First-principles data

monoclinic ordered Sc0.5In0.5N (space group C2/m) / DFT (LDA) / bulk modulus: 209 GPa
rhombohedral ordered In1.5Al0.5O3 (space group R3) / DFT (PBEsol) / mean electron effective mass: 0.21 electron masses
monoclinic MoSe4Ta (space group C2/m), atomically thin sheet, 3-layer stack / PBE+D3(BJ) / density of states within about 0.2 eV of the Fermi level: 0.578 states/eV per atom
hexagonal BiLi3 (space group P63/mmc) / DFT (PBE) / formation energy: -0.5 eV per atom [experiment: BiLi3 (BiF3 type (D0_3), Fm-3m): formation enthalpy -224 kJ/mol (298 K)]
zinc-blende GaSb (space group F-43m) / DFT (LDA) (remark: doubtful) / elastic constant C11: 75.64 GPa / elastic constant C12: 33.50 GPa [experiment: C11 90.89 GPa (zinc blende), C12 40.4 GPa (cubic, 298 K)]
InGaNAs (space group P3m1) / SevenNet-0 (machine-learned potential) / elastic constant C11: 35.74 GPa / elastic constant C12: 40.39 GPa / elastic constant C13: 47.59 GPa / elastic constant C33: 97.95 GPa / elastic constant C44: 12.41 GPa
YCo2Ge2 (space group I4/mmm), (100) surface, 5.9 Å film / DFT (PBEsol) / mean distance to the nearest neighbour: 2.408 Å / distance between the film's outermost nuclei: 4.160 Å / shortest distance between two atoms: 2.227 Å
tetragonal AsGe (space group I4mm), neutral Ge self-interstitial (Ge(i)), arsenic-rich, 32 atoms/cell / vdW-DF-cx (remark: doubtful: it includes the strain energy of another functional's geometry) / formation energy: 2.3 eV
MoAlB (space group C2/c), Pb substituting for Al, 1 in 10 / DFT (PBEsol) / density of states within about 0.4 eV of the Fermi level: 0.263 states/eV per atom
cubic AgBr4Cu3 (space group P-43m) / r2SCAN+D4 / mean electron effective mass: 0.19 electron masses
CuAu-I ordered In0.5Ga0.5As (space group P-4m2), neutral Ga self-interstitial (Ga(i)), supercell size: 32 atoms / DFT (PBEsol) / largest shift of a host atom: 0.091 Å
VWN2 (space group Imm2), (100) surface, 4.2 Å film / DFT (PBE) / surface energy: 2.8 J/m²
rhombohedral FeMnP2Te6 (space group R3), atomically thin sheet, 2-layer stack / DFT (LDA) / net magnetic moment: 0.3 μB per atom
trigonal CoPd (space group P-3m1) / DFT (LDA) / net magnetic moment: 1.0 μB per atom [experiment: CoPd (alloy, Fm-3m): saturation moment per atom 1.165 μB (magnetic induction)]
rhombohedral Al8AsP4Sb3 (space group R3m) / SevenNet-l3i5 (machine-learned potential) / bulk modulus: 60 GPa
monoclinic GeN4Si2 (space group P21/m), (0 1 0) face, 7.5 Å thick film / MACE-MPA-0 (machine-learned potential) / surface energy: 2.3 J/m²
orthorhombic NbW3 (space group Cmmm), neutral W vacancy (VW) (8-fold site), supercell size: 36 atoms / DFT (PBEsol) / density of states within about 0.4 eV of the Fermi level: 0.580 states/eV per atom
orthorhombic MoS16Ti6Zr (space group Immm) / PET-OMat-S (machine-learned potential) / formation energy: -1.1 eV per atom
stannite Cu2HgSe4Sn (space group I-42m), Mn substitutional on Cu (MnCu), doped with 25% manganese / DFT (r2SCAN) / lattice constant a: 5.931 Å / lattice constant c: 11.67 Å / mean distance from the doped site to its 4 nearest neighbours: 2.535 Å / change in volume per atom: 3.925 %
rhombohedral Fe6Ge2LiSi2 (space group R3m) / DFT (PBEsol) / formation energy: -0.3 eV per atom
trigonal Mo4SSe3Te4 (space group P3m1) / r2SCAN+rVV10 / lattice constant a: 3.403 Å / lattice constant c: 27.07 Å
PaSb2 (space group P4/nmm), (100) surface, 4.3 Å film / DFT (PBEsol) / surface energy: 1.1 J/m²
rhombohedral B2NP (space group R3m), (11-20) face, 5.8 Å thick film / DFT (LDA) / electron affinity: 4.5 eV
trigonal AgBr2K (space group P-3m1), (10-10) face, 11.0 Å thick film / DFT (r2SCAN) / mean distance to the nearest neighbour: 2.940 Å / distance between the film's outermost nuclei: 9.643 Å / shortest distance between two atoms: 2.807 Å
hP12-B2W (space group P63/mmc), neutral B vacancy (VB) (site 1 of 3), boron-rich, 48 atoms/cell / DFT (r2SCAN) / formation energy: 2.6 eV
monoclinic IrPd2PtSi4 (space group Pm), Cd substitutional on Pd (CdPd) (next to 2 Pd, 2 Pt and 6 Si), doped with 25% cadmium / DFT (r2SCAN) / density of states within about 0.4 eV of the Fermi level: 0.243 states/eV per atom
α-OSn / SevenNet-0 (machine-learned potential) (remark: doubtful: it includes the strain energy of another functional's geometry) / formation energy: -1.3 eV per atom [experiment: formation enthalpy -68.4 kcal/mol (single crystal, 298 K)]
Cs2AuCuO2 (space group C2/m) / DFT (PBEsol) / lattice constant a: 10.61 Å / lattice constant b: 5.820 Å / lattice constant c: 5.345 Å
tetragonal AgBr6Cs2In (space group I4/mmm), neutral interstitial H (H(i)), supercell size: 30 atoms / DFT (PBE) / largest shift of a host atom: 0.722 Å
trigonal ordered AlAs0.5Sb0.5 (space group P3m1), (11-20) face, 8.4 Å thick film / DFT (PBE) / electron affinity: 3.6 eV
α-quartz SiO2 (space group P3221), N substituting for O, 1 in 18 / PBE+D3 (remark: doubtful: it includes the strain energy of another functional's geometry) / substitution energy: 4.9 eV
hexagonal NW (space group P63/mmc) / optB88-vdW / density of states within about 0.4 eV of the Fermi level: 0.351 states/eV per atom